| Crystal | Symmetry | System | Functional | Result | measured |
|---|---|---|---|---|---|
| Lu2Zr2O7 pyrochlore | - | - | MACE-MPA-0 (machine-learned potential) | G_Hill 87.08 GPa; VRH Young's modulus 222.4 GPa; second-order elastic constant C11 315.1 GPa; second-order elastic constant C12 91.65 GPa; second-order elastic constant C44 73.66 GPa; VRH Poisson's ratio 0.277 | - |
| cubic NiN2O6 | Pa-3 | - | PBEsol | magnetic moment 0.2 Bohr magnetons per atom | - |
| K2NiF4-type Ba2ZrO4 | - | - | PBE | E_form -3.1 eV atom⁻¹ | - |
| hexagonal Ni2AsSb | P-6m2 | ε_[11-20] = +1.5%, uniaxial | PBE | average DOS within approximately ±0.2 eV of the Fermi level 0.534 states/eV per atom; avg. Fermi velocity vF 5.777 10⁵ m/s; total energy per atom referenced to zero strain 1.324 meV atom⁻¹; stress along the uniaxial loading direction (positive for tension) 1.591 GPa | - |
| Ru3Ir | Pmm2 | +3% biaxial strain in the (001) plane | PBE | mean atomic volume 15 Å³ per atom | - |
| RbKRe4As4 | C2/m | +1% biaxial strain in the (010) plane | LDA | mean atomic volume 22 Å³ per atom | - |
| orthorhombic HfSi (hafnium monosilicide) | Cmmm | - | revPBE | average DOS within approximately ±0.2 eV of the Fermi level 0.477 states/eV per atom | - |
| trigonal In6Ga2Se5S3 | P3m1 | - | HSE06@PBE | computed lowest direct band-gap energy E_dir 1.095 eV | - |
| TiMoC | P3m1 | - | PBE | average DOS within approximately ±0.2 eV of the Fermi level 0.629 states/eV per atom; avg. Fermi velocity vF 2.058 10⁵ m/s | - |
| monoclinic Ti2SiGe | C2/m | +1.2% biaxial strain parallel to (001) | PET-MAD-S 1.6 (machine-learned potential) | mean atomic volume 15 Å³ per atom | - |
| monoclinic Sr2InTaO6 | C2/m | +1% biaxial strain parallel to (100) | PBEsol | mean atomic volume 14 Å³ per atom | unstrained Sr2InTaO6 (C2/m): volume 13.61 Å³/atom (diffraction) |
| trigonal Cs2AgGaCl6 | P-3m1 | - | PBE+D3(BJ) | electron band mass 0.71 mₑ | - |
| Mo2S3Te | Pmn21 | - | HSE06@PBE | computed band-gap energy 0.7 eV | - |
| SnPt2Te6 | - | atomically thin sheet | SevenNet-0 (machine-learned potential) | E_form -0.3 eV atom⁻¹ | - |
| orthorhombic Y2Sc2InGa2N7 | Imm2 | - | HSEsol | computed band-gap energy 2.1 eV | - |
| orthorhombic HgBe3S2Se2 | Pmm2 | +2% equibiaxial strain in (010), other strain components zero | r2SCAN | mean NN distance 2.255 angstrom; shortest Be–neighbor distance in the first coordination shell 2.177 angstrom; d_max from Be to its first coordination shell 2.275 angstrom | - |